In2Sr3O6 [I4/mmm], under biaxial strain of -1.5% in the (001) plane by MACE-MPA-0 (machine-learned potential) -> volume per atom 16.0 Å^3/atom
Co4Pt3 [Imm2] by GAM -> electronic density of states near the Fermi level (within about 0.2 eV) 1.004 states/eV per atom, spin polarization near EF -70.58 %, largest local spin magnetic moment μ_spin 2.023 μ_B
Al23Ta4 [P63/mmc], cell parameters taken from V4Al23 by r²SCAN+rVV10 -> theoretical bandgap energy 0.00 eV
V8O15 [P-1], +2.25% uniaxial strain along [010] by r²SCAN+D3(BJ) -> net magnetic moment μ 0.43 Bohr magnetons per atom
Au2V [Cmcm], under biaxial strain of -1.5% in the (001) plane by r2SCAN meta-GGA -> electronic density of states near the Fermi level (within about 0.4 eV) 0.610 states/eV per atom, largest local spin magnetic moment μ_spin 2.115 μ_B
Ru2Ir9Co [P4/mmm], +0.5% biaxial strain in the (100) plane by PBEsol+DMFT -> largest screened d-shell local moment in the paramagnetic phase 0.359 μ_B, largest instantaneous d-shell magnetic moment 1.564 μ_B, mass enhancement m*/m 1.135
Pb2ZnS2Se [Cmc21], -1% biaxial strain in the (001) plane by r2SCAN meta-GGA -> conduction-band effective mass 0.39 m₀
Fe3UB2 [P6/mmm], under biaxial strain of +1.5% in the (0001) plane by rSCAN -> electronic density of states near the Fermi level (within about 0.2 eV) 0.512 states/eV per atom, strain energy Es 8.212 meV per atom, mean in-plane stress σ∥ (positive = tensile) 8.188 GPa
Cu2B2S3Se [Pc], ε_[100] = -3%, uniaxial by r2SCAN meta-GGA -> strong-absorption edge at α = 10 × 10⁴ cm⁻¹ 3.013 eV, optical reflectivity at a wavelength of 589 nm 26.84 %, refractive index at 589 nm 3.150, optical constant k at λ = 589 nm 0.003, refractive index at 193 nm 2.535, optical constant k at λ = 193 nm 1.237
FeNi3 [I4/mmm] by DFT (PBEsol) -> electronic density of states near the Fermi level (within about 0.2 eV) 0.993 states/eV per atom, average band velocity magnitude at EF 2.408 10⁵ m/s, spin polarization near EF -66.76 %, modulus of rigidity (Hill average) 107.2 GPa, Hill-averaged Young's modulus 277.4 GPa, elastic constant C11 309.3 GPa
InAl5As3Bi3 [P3m1] by r2SCAN meta-GGA -> volume per atom 28.3 Å^3/atom
Pt3Co3MoTi [P-4m2], under biaxial strain of -2.25% in the (001) plane, other dimensions fixed by DFT (PBEsol) -> average nearest-neighbor distance 2.575 Å, d_min(Pt–first shell) 2.566 Å, d_max from Pt to its first coordination shell 2.701 Å
C14H20MnN2S10 [P-1] by LDA+U -> net magnetic moment μ 0.11 Bohr magnetons per atom
Sr2GeO2Te2 [C2/m] by HSE06 hybrid DFT -> volume per atom 23.2 Å^3/atom
SnCuPd2 [Fm-3m], pressurized to 4 GPa by DFT (PBEsol) -> volume per atom 14.8 Å^3/atom
VMoS4 [R3m] by TASK -> largest local spin magnetic moment μ_spin 1.198 μ_B
Cd2N [Pbcn] by r2SCAN meta-GGA -> E_form 0.51 eV atom⁻¹
hexagonal LiO [P63/mmc], -4.5% biaxial strain in the (10-10) plane, other dimensions held by GW (G0W0 from HSE06) -> theoretical bandgap energy 7.02 eV; vs lab value: unstrained LiO (P63/mmc): optical gap = 3.0 eV (powder, 295 K, UV/Vis diffuse reflectance)
VTi4Ge3 [I4/mcm], ε_[110] = +1.2%, uniaxial by r2SCAN meta-GGA -> theoretical bandgap energy 0.00 eV
TaRu3O8 [R-3] by MS0 -> electronic density of states near the Fermi level (within about 0.4 eV) 0.605 states/eV per atom
Al5AsSb4 [I-4] by DFT-LDA -> hole effective mass (harmonic mean over directions) 0.190 m₀
Zr4TiHfSi4 [P4/m] by HSE03 -> electronic density of states near the Fermi level (within about 0.2 eV) 0.692 states/eV per atom
PdLa [Pnma], cell parameters taken from PuPd by PET-OMat-S (machine-learned potential) -> modulus of rigidity (Hill average) 16.96 GPa, Hill-averaged Young's modulus 48.20 GPa, VRH Poisson's ratio 0.421, polycrystalline P-wave velocity 3.752 km s⁻¹, polycrystalline shear wave velocity 1.384 km s⁻¹, elastic-constant Debye temperature TD 164.5 K
Pt4Zr3P4 [I-42m] by TASK -> hole effective mass (harmonic mean over directions) 0.278 m₀